First-principles data

formula & symmetry & case & method & mean atomic volume [Å³/atom] & experiment \\
\hline
SrBe2CrN4 & P31c & - & r2SCAN & 12.0 & - \\
BaHg$_2$As$_2$ & P$\bar{3}$m1 & - & r2SCAN & 28.0 & - \\
WMn$_2$FeB$_4$ & Pm & - & r2SCAN & 9.1 & - \\
Ac$_2$CdTe$_4$ & Fd$\bar{3}$m & - & r2SCAN+rVV10 & 41.8 & - \\
V$_2$O(PO$_4$)$_2$F$_2$ & I4mm & - & r2SCAN+U & 14.2 & - \\
Fe$_3$Ni$_4$As$_4$ & P$\bar{4}$3m & - & r2SCAN & 15.1 & - \\
ZrTaNbB$_4$ & Imm2 & - & PBE & 10.9 & - \\
Cs$_2$VAl$_2$As$_4$ & P4$_2$/mcm & - & r2SCAN+rVV10 & 28.2 & - \\
rubidium lead triiodide (RbPbI$_3$) & Pnma & - & r2SCAN+rVV10 & 42.3 & - \\
Ca$_2$Mn$_2$O$_5$ & Pbam & - & r2SCAN+U & 11.4 & - \\
PbHfS3 & Pnma & - & LDA & 22.1 & volume 23.40 Å³/atom (diffraction) \\
silver sulphide (Ag$_2$S) & P2$_1$/c & - & PBEsol & 18.5 & volume 17.97 Å³/atom (diffraction) \\
TiRuO$_4$ & I4$_1$md & - & r2SCAN & 10.5 & - \\
Cs3CoO3(O2) & C2/m & - & r2SCAN+U & 22.4 & - \\
Cs$_2$TaBr$_6$ & Fm$\bar{3}$m & - & r2SCAN+rVV10 & 33.9 & - \\
K$_2$MoF$_6$ & C2/m & - & r2SCAN+U & 18.8 & - \\
DyAl3 & Pm-3m & - & r2SCAN & 18.9 & - \\
RbKSnS$_2$ & Pnma & - & r2SCAN+rVV10 & 31.8 & - \\
Ra$_2$SrAg$_3$Sb$_3$ & P6$_3$22 & - & r2SCAN+rVV10 & 31.6 & - \\
Li$_2$CrO$_3$ & Immm & - & HSE06 & 8.1 & - \\
Zr3Rh2PtSn3 & Imm2 & - & r2SCAN & 21.4 & - \\
PbZnB$_2$O$_5$ & C2 & - & r2SCAN & 12.3 & - \\
Pb3SF4 & R-3m & - & PBE & 20.4 & - \\
BaSi2O5 & Cmc21 & - & PBE & 16.2 & BaSi2O5 (Pnma): volume 15.05 Å³/atom (diffraction) \\
sodium niobium oxide (NaNbO$_3$) & Pm$\bar{3}$m & - & r2SCAN & 12.3 & volume 12.24 Å³/atom (diffraction) \\
LaYB$_8$ & Cmmm & - & PBE & 10.7 & - \\
Ti2Ni9Sn & R-3m & - & r2SCAN & 11.8 & - \\
Ca$_4$CoO$_5$ & R$\bar{3}$m & - & r2SCAN & 12.8 & - \\
CsRbSe & Pnma & - & PBE & 48.0 & - \\
WC-type ZrS & P-6m2 & no spin & r2SCAN & 17.9 & ZrS (P4/nmm): volume 19.88 Å³/atom (diffraction) \\
TiV$_3$ & Fm$\bar{3}$m & - & PBE & 14.3 & - \\
U$_4$Re$_7$Si$_6$ & Im$\bar{3}$m & - & PBE & 16.5 & volume 16.36 Å³/atom (diffraction) \\